Computed values

crystal	symmetry	system	lab value	method	remark	result
Al₄Ni₅Hf	P4/mmm	-	-	MACE-MPA-0 (machine-learned potential)	-	min. optical phonon freq. at Γ (imag. as negative) 67.00 cm-1
Li₂Sr	P6/mmm	-	-	r2SCAN	-	calculated energy gap 0.00 eV
V₂CPb	P6₃/mmc	-	-	HSE06	-	mean atomic volume 14.1 Å³ per atom
Al₂Mo	Pmmn	in the unit cell of TiAl₂	-	r2SCAN+rVV10	-	DOS within ~0.2 eV of E_F 0.533 states/eV per atom
K2MnCl4Br2	I4/mmm	+2.4% biaxial strain in the (001) plane	-	DD-r2SCANH	-	largest local magnetic moment (spin contribution) 3.533 μ_B
SnZn₂SiAs₄	I-42m	under 1.5 GPa pressure	-	MACE-MPA-0 (machine-learned potential)	-	mean atomic volume 23.7 Å³ per atom
Pd3TeS3Se2	Cm	-	-	TPSS	doubtful: it includes the strain energy of another functional's geometry	heat of formation -0.18 eV per atom
FeAuF6	R-3	+1.6% biaxial strain in the (10-10) plane	-	PBEsol	-	min. optical phonon freq. at Γ (imag. as negative) 61.45 cm-1
Au₂Ca₃SrSb₂	P-4m2	-	-	PET-OMAD-S (machine-learned potential)	-	transverse elastic wave velocity in the polycrystal 1.936 km/s; elastic-constant Debye temperature T_D 216.1 K
CrW₂S₄Se₂	P3m1	-	-	PBEsol+DMFT	-	largest paramagnetic-state d-shell local moment at long times 0.088 μ_B; maximum instantaneous local moment of a d shell 2.016 μ_B
MoNb₂Ti	Fm-3m	-	MoNb2Ti (alloy, Im-3m): Debye temperature 322 K (calorimetric, T^3 term of low-temperature heat capacity)	PET-OMAD-S (machine-learned potential)	-	v_L (polycrystal) 4.931 km/s; transverse elastic wave velocity in the polycrystal 1.972 km/s; elastic-constant Debye temperature T_D 261.6 K
Sn₂TiS₃Se₃	P3m1	in the unit cell of ZrSn₂S₃Se₃	-	PET-OMAD-S+D3(BJ) (machine-learned potential)	without LO-TO splitting	highest-frequency Γ mode without LO–TO splitting 327 cm-1
RuMn₃Y₂Si₄	C222	-	-	r2SCAN+rVV10	-	heat of formation -0.76 eV per atom
Ga₂CoRu	P4/mmm	-	-	HSE06	-	min. optical phonon freq. at Γ (imag. as negative) 138.8 cm-1
3R-NbS2	R3m	+4.5% shear strain between [11-20] and [0001]	-	r2SCAN+D3(BJ)-ATM	-	DOS within ~0.2 eV of E_F 0.923 states/eV per atom; avg. Fermi velocity v_F 2.177 10⁵ m/s; energy relative to the unstrained structure 1.141 meV atom⁻¹; shearing stress 0.413 GPa
GaHf₂C	P6₃/mmc	-	-	PBEsol	-	room-temperature resistivity 17.4 micro-ohm cm